First-principles data

1. B2 ScRu [Pm-3m], +3% uniaxial strain along [110]: PBE (remark: without LO-TO splitting) top zone-centre optical mode 214 cm-1
2. TiO2(B) [C2/m], +1.6% biaxial strain in the (001) plane, other dimensions held: PBE calculated lowest direct band-gap energy E_dir 2.811 eV [experiment: unstrained TiO2 (anatase, I41/amd): smallest direct gap = 3.5 eV]
3. ordered Ga0.5Al0.5As0.5Sb0.5 [P3m1]: LAK V/N 27 A^3/atom
4. beta-LiAsSe2: PBEsol calculated lowest direct band-gap energy E_dir 0.619 eV [experiment: band gap = 1.11 eV (powder)]
5. Zn5Er [P6/mmm], -1.5% uniaxial strain along [0001]: PBE (remark: doubtful: the cells may be in different spin or electronic states, so their differences needn't come from the stated change) magnetic moment 0.4 μ_B/atom
6. Au5Sn [R32]: PBEsol enthalpy of formation -0.1 eV/atom [experiment: formation enthalpy = -34.8 kJ/mol (ζ′, hcp)]
7. α-cristobalite germanium oxide, +0.8% biaxial strain in the (110) plane: PBE+D3(BJ) E_strain 0.254 meV per atom, average in-plane normal stress (+ tensile, − compressive) 0.309 GPa
8. ordered BaZr0.5Ti0.5O3 [Fm-3m], -0.8% biaxial strain in the (110) plane: PBEsol E_strain 2.080 meV per atom, average in-plane normal stress (+ tensile, − compressive) -2.852 GPa
9. Li2HfF6 [P-31m]: PBEsol (remark: doubtful) directional harmonic mean hole mass ⟨1/m_h*⟩⁻¹ 2.100 m_e
10. WTa [Cmmm]: PBEsol longest Ta–neighbour distance in the first coordination sphere 2.792 Å
11. sinoite (disilicon dinitride oxide): PBE0@PBE calculated band gap 7.1 eV
12. Pt2CoFe [Cmmm], +3% shear strain between [001] and [010]: r2SCAN mean density of states in a window of roughly ±0.4 eV centred on E_F 0.663 states/eV per atom, spin polarization near E_F -56.77 %, largest local magnetic moment (spin contribution) 3.345 μ_B, E_strain 4.163 meV per atom, stress in shear 3.273 GPa
13. AgNaF2 [P4/mmm]: BLYP lowest zone-centre optic mode frequency (negative when imaginary) 98.55 cm-1
14. Mg2AsBr [R3m], at 6 GPa: vdW-DF-cx lowest zone-centre optic mode frequency (negative when imaginary) 54.37 cm-1
15. TiMoN [I-4m2]: LDA mean density of states in a window of roughly ±0.2 eV centred on E_F 0.527 states/eV per atom
16. Sc2Bi2AsCl [P3m1]: PBE+D3(BJ) mean density of states in a window of roughly ±0.4 eV centred on E_F 0.733 states/eV per atom
17. HgMg5O6 [Cmmm]: PBEsol enthalpy of formation -2.3 eV/atom
18. Cu2Ru4Ta3Ti3 [P-3m1], +2.4% biaxial strain in the (0001) plane: PBE E_strain 17.19 meV per atom, average in-plane normal stress (+ tensile, − compressive) 7.343 GPa
19. NbZrBa2O6 [P4/mmm]: PBEsol enthalpy of formation -3.2 eV/atom
20. Al2VGe [P4/mmm]: PBE V/N 15 A^3/atom
21. zinc blende aluminium phosphide: optB86b-vdW Voigt–Reuss–Hill shear modulus 46.96 GPa, isotropic Young's modulus in the Voigt–Reuss–Hill (VRH) scheme 119.0 GPa, C11 127.4 GPa, C12 64.18 GPa, C44 61.23 GPa
22. LaSi2NbO8 [I-4m2], on the lattice of YSi2NbO8: HSEsol calculated lowest direct band-gap energy E_dir 3.977 eV
23. cubic potassium hexabromostannate [Fm-3m]: GLLB-SC (remark: doubtful) directional harmonic mean hole mass ⟨1/m_h*⟩⁻¹ 1.259 m_e
24. PbGePAs [R3m], at 4 GPa: PET-MAD-S 1.6+D3(BJ) (machine-learned potential) V/N 26 A^3/atom